## ZrSeTe, two-dimensional crystal
LDA results
electron work function: 5.13 eV

## Fe<sub>2</sub>Mn<sub>3</sub>Ni<sub>3</sub> (space group P-4m2), on the lattice of Fe2Pt3Ni3
vdW-DF-cx results
mean density of states in a window of roughly ±0.2 eV centred on E<sub>F</sub>: 1.254 states/eV per atom
spin polarization P close to the Fermi level: -17.83 %
largest local spin magnetic moment μ<sub>spin</sub>: 3.235 μB

## CrNbO4 (space group I-4m2), +3% biaxial strain in the (001) plane
LDA+U results
magnetic moment per atom: 0.50 μ_B/atom

## iron ditelluride (space group P6<sub>3</sub>/mmc)
revPBE results
DOS(E<sub>F</sub>): 0.695 states/eV per atom
spin polarization P close to the Fermi level: -19.24 %
largest local spin magnetic moment μ<sub>spin</sub>: 1.859 μB

## titanite (calcium titanium silicate) (space group C2/c), +1.5% biaxial strain in the (100) plane
rigid-ion Morse (force field) results
E(ε) − E(0): 5.125 meV/atom
average in-plane normal stress (+ tensile, − compressive): 4.544 GPa

## BiSbTe<sub>3</sub> (space group R3m), -2.25% biaxial strain in the (0001) plane
vdW-DF-C09 results
remark: without LO-TO splitting
highest optical phonon frequency at Γ: 170 cm^-1
expt.: unstrained BiSbTe3 (alloy, R-3m): highest zone-centre phonon 155.5 cm⁻¹ (Raman)

## wurtzite indium(III) nitride (space group P6<sub>3</sub>mc)
PBEsol results
lowest zone-centre optic mode frequency (negative when imaginary): 83.47 cm^-1

## wurtzite SiGe (space group P6<sub>3</sub>mc)
vdW-DF-cx results
lowest zone-centre optic mode frequency (negative when imaginary): 63.55 cm^-1

## β-brass (CuZn) (space group Pm-3m)
r2SCAN results
V/N: 12.5 Å^3/atom
expt.: volume 12.77 Å³/atom (diffraction)

## BaS (space group Pm-3m)
PBE results
enthalpy of formation: -1.89 eV/atom
expt.: BaS (Fm-3m): formation enthalpy -2.38 eV/atom (298 K, thermochemical tables)

## W<sub>3</sub>VSi<sub>8</sub> (space group C2/m)
PW91 results
remark: doubtful: it includes the strain energy of another functional's geometry
enthalpy of formation: -0.31 eV/atom

## HgZnSSe (space group R3m), -3.6% uniaxial strain along [0001], other dimensions held
PET-OMAD-S (machine-learned potential) results
lowest zone-centre optic mode frequency (negative when imaginary): 25.52 cm^-1

## MgZn2O3 (space group Imm2), -2.4% uniaxial strain along [001]
PBEsol results
cell parameter a: 3.272 Å
cell parameter along the b axis: 9.778 Å
c-axis length: 4.427 Å
mass per unit volume: 4.762 g/cm3
mean nearest-neighbour (NN) spacing: 1.967 Å
shortest O–neighbor distance in the first coordination shell: 1.961 Å

## CaSrNb<sub>2</sub>O<sub>6</sub> (space group P4/mmm)
r2SCAN results
V/N: 13.0 Å^3/atom

## niobium(V) oxide (space group Pmmn)
RPBE results
remark: doubtful: it includes the strain energy of another functional's geometry
relative energy E<sub>rel</sub> (reference: Pbam structure): -9.40 meV/atom

## Hg2AsCl (space group P3m1)
PBE+D3(BJ) results
mean density of states in a window of roughly ±0.2 eV centred on E<sub>F</sub>: 0.172 states/eV per atom